DFT results

MnNiTe2 (space group R-3m), (11-20) surface, 3.8 Å film by LDA (remark: doubtful) -> net spin moment 0.76 Bohr magnetons per atom
NiAs-type nickel(II) telluride (space group P63/mmc), Cu on the Ni site, under +0.5% of biaxial strain in the (0001) plane, 1 in 16 by PBEsol -> density of states within about 0.4 eV of the Fermi energy 0.611 states/eV per atom
MgZnO2 (space group R3m), (11-20) face, 9.7 Å film by PBEsol -> electron affinity χ 3.69 eV
TaMoSe4 (space group P-6m2), neutral Se vacancy (next to 3 Ta), 24-atom cell by r2SCAN+D3(BJ) -> average outward displacement of the defect's nearest neighbors -0.121 angstrom, maximum host-atom displacement 0.155 angstrom
Sc5InN6 (space group C2/m) by r2SCAN -> formation energy -1.82 eV per atom
EuPd2Si2 (space group I4/mmm), (100) face, 4.2 Å film by PW91 -> net spin moment 1.43 Bohr magnetons per atom
NiCuAl2 (space group P2/m), Si substituting for Al (next to 6 Al, 2 Cu and 4 Ni), 1 in 16 by PBEsol -> density of states within about 0.4 eV of the Fermi energy 0.374 states/eV per atom
tantala (space group Pmmn) by HSEsol -> computed largest eigenvalue gap in the neighborhood of the Fermi level 3.590 eV, computed E_LUMO − E_HOMO 3.590 eV [experiment: Ta2O5 (phase not stated): band gap = 3.9 eV]
strontium fluoride (space group Pnma) by PBEsol -> lattice constant a 6.259 angstrom, lattice constant b 3.770 angstrom, lattice parameter c 7.392 angstrom, ρ 4.784 g/cm³, mean distance to the closest neighbouring atom 2.452 angstrom, shortest interatomic distance 2.423 angstrom [experiment: SrF2 (fluorite, Fm-3m): density = 4.24 g/cm³]
MgZnSSe (space group P3m1) by PET-MAD-S 1.6 (machine-learned potential) -> V/N 22.8 Å³ per atom
Al8P3As5 (space group R3m), neutral Al monovacancy (site 8 of 8), 48-atom cell, from the pure elements by PBEsol -> formation energy E_f 3.91 eV
Ge5Si3 (space group P1), neutral Ge monovacancy (site 4 of 5), 32-atom cell, Si-rich by PBEsol -> formation energy E_f 2.91 eV
BaHg (space group Pm-3m), (110) face, 17.3 Å film by r2SCAN -> density of states within about 0.2 eV of the Fermi energy 0.815 states/eV per atom
Si3GeO8 (space group C2/m) by SevenNet-0 (machine-learned potential) -> formation energy -2.38 eV per atom
CdZnO2 (space group Cm), under +3% of biaxial strain in the (10-10) plane (on the ordered crystal's own axes) by r2SCAN -> computed largest eigenvalue gap in the neighborhood of the Fermi level 0.218 eV, computed E_LUMO − E_HOMO 0.218 eV
LiHf2Rh4In (space group R-3m), neutral Hf-on-Li antisite defect, 32-atom cell, from the pure elements by RPBE (remark: doubtful: it includes the strain energy of another functional's geometry) -> formation energy E_f 0.27 eV
Sc2Ge2Te5 (space group P-3m1), neutral Te monovacancy (next to 3 Sc), 36-atom cell by LDA (remark: doubtful: the moment doesn't fit the electron count, so bands are partly filled on this k-mesh) -> total spin moment ms of the cell 0.667 μB, highest spin magnetic moment among all atomic sites 0.096 μB
HfZr2TiN4 (space group R3m), neutral Zr monovacancy (site 2 of 2), 32-atom cell by PBE -> density of states within about 0.4 eV of the Fermi energy 0.302 states/eV per atom
Sc2Ga2SiO8 (space group C2/m), neutral Ga-on-Sc antisite defect, 39-atom cell, from the pure elements by r2SCAN (remark: doubtful: it includes the strain energy of another functional's geometry) -> formation energy E_f 3.97 eV
NbW2MoSe8 (space group P-6m2), neutral Se-on-W antisite defect, 36-atom cell by optB88-vdW -> density of states within about 0.4 eV of the Fermi energy 0.313 states/eV per atom
BC31, sheet by WC -> electron work function 5.23 eV
Ta2Sn2Se7S, nanosheet by PBEsol (remark: doubtful) -> electron work function 5.20 eV
NbIrSi (space group Pnma) by PBEsol -> formation energy -0.92 eV per atom
RhCuAl2 (space group P4/mmm) by WC -> density of states within about 0.4 eV of the Fermi energy 0.314 states/eV per atom
monoclinic InGaO3 (space group C2/m), (100) surface, 19.4 Å film by PBE -> surface energy σ 0.40 J m-2
HfZrTi2O8 (space group Imm2) by HSE03 -> computed bandgap 3.62 eV
NbSeSBr2 (space group C2/m) by PBE+D3(BJ) -> conduction-band effective mass 1.53 m_e
silicon dioxide (space group I41/amd), (100) face, 3.5 Å film by non-SCC DFTB (tight binding) -> surface energy σ 0.87 J m-2 [experiment: SiO2 (phase not stated): mean surface energy = 0.287 J/m²]
Fe2Ni, thin (10-10)-oriented layer, about 10 Å thick ({211} on the underlying cubic axes), with Ru for the outermost Fe by LDA -> density of states within about 0.2 eV of the Fermi energy 1.575 states/eV per atom, spin polarization near EF -7.28 %, highest spin magnetic moment among all atomic sites 2.319 μB
MnP-type chromium monophosphide by PBE -> lattice constant a 5.330 angstrom, lattice constant b 3.060 angstrom, lattice parameter c 5.940 angstrom, ρ 5.688 g/cm³, mean distance to the closest neighbouring atom 2.304 angstrom, shortest interatomic distance 2.304 angstrom [experiment: a = 5.36, b = 3.11, c = 6.02 Å (on the paper's own axes), density = 5.49 g/cm³ (X-ray)]
Ga2AlP2As (space group P3m1), (11-20) face, 5.9 Å film by PBEsol -> ionization potential 5.38 eV
InAlAsP (space group P3m1), (11-20) face, 8.2 Å film by PBE -> electron affinity χ 3.79 eV